Calculations on Cd4SeTe3 [P3m1] (+1% biaxial strain in the (0001) plane) with PBE yield a calculated VBM–CBM gap of 0.31 eV. As measured, Ag (Fm-3m) has a volume of 17.06 Å³/atom (diffraction). Calculations on Ag with PBE yield a volume of 17.8 Å³/atom. Calculations on tetragonal Al1 Ga1 Ti1 [I4_1md] (+3% axial strain in the [001] direction) with PBEsol yield a calculated VBM–CBM gap of 0.00 eV. Calculations on tetragonal Al1 La2 O6 Sc1 [P4/mmm] (pressure: 1.5 GPa) with PBEsol yield a relative volume change of -0.786 %.